Simulation summary

With r2SCAN+rVV10, we obtain for KLiZnO$_2$ [C2/m, #12] a net magnetic moment μ of 0.00 μB/atom. Calculations on TaMo$_4$ [I4/m, #87] with r2SCAN meta-GGA yield a mean atomic volume of 16.0 Å³/atom. With phonons at Γ and the response to a field (r2SCAN), we obtain for Ge$_3$AsP$_2$ [C2/m, #12] an AMSET input static dielectric constant ε$_0$ of 10.6 and an effective polar phonon frequency in energy units of 33 meV. With HSE06 hybrid DFT, we obtain for Ga$_3$AlO$_6$ [P$\bar{1}$, #2] a calculated bandgap energy of 4.63 eV. Experimentally, Al0.5Ga1.5O3 (alloy, monoclinic beta, C2/m) has a band gap of 5.15 eV (film, XPS energy loss onset). With HSE06 hybrid DFT, we obtain for MgZnTi$_2$O$_6$ [R3, #146] a κ$_{ph}$ at 300 K along the most thermally conductive direction, from the BTE at the HSE06 level of 6.17 W m⁻¹ K⁻¹. With PBEsol+U+V (U and V by linear response), we obtain for Mg$_{30}$FeVO$_{32}$ [P4/mmm, #123] (element: Fe) a PBEsol+U+V max. site moment of 3.42 μB. With r2SCAN+rVV10, we obtain for CuIn$_3$P$_2$Se$_2$ [P$\bar{4}$m2, #115] a formation enthalpy of -0.44 eV/atom. Calculations on ScNbC$_2$ [R$\bar{3}$m, #166] with r2SCAN meta-GGA yield a formation enthalpy of -0.75 eV/atom. Calculations on La$_3$In$_5$O$_{12}$ [Ia$\bar{3}$d, #230] with HSE06 hybrid DFT yield a net magnetic moment μ of 0.00 μB/atom. With HSE06 hybrid DFT, we obtain for Cu3Nb2O8 [P-1] a largest local moment of 0.75 μB, a magnetisation μ$_{0M}$ of 0.00 T and an energy of the lowest non-ferromagnetic order relative to the ferromagnetic state of -4 meV per magnetic atom. In experiments on it, the ordered moment is 0.69 μB (triclinic, polar helicoidal magnetic phase, powder, for Cu, 1.6 K). With strained cells' stresses (r2SCAN), we obtain for AgHg2AlTe4 [I-42m] (temperature: 300, bands: hse06, carriers: electrons, doping: 19) a longitudinal modulus used as AMSET input of 62 GPa. With r2SCAN meta-GGA, we obtain for Rh$_4$ZnSi$_2$ [P4/mmm, #123] a Drude plasma frequency calculated with r2SCAN of 6.25 eV, a r2SCAN resistivity of a square wire of width 8 nm at 300 K of 17.1 μΩ·cm, a r2SCAN electron-phonon resistivity at 77 K in the Ziman approximation of 0.65 μΩ·cm, a Drude relaxation time at 300 K of 26.2 fs, a temperature coefficient of the phonon-limited resistivity at 300 K in r2SCAN of 0.377 % per K and a resistivity anisotropy ρ$_{max}$/ρ$_{min}$ (r2SCAN) of 1.01.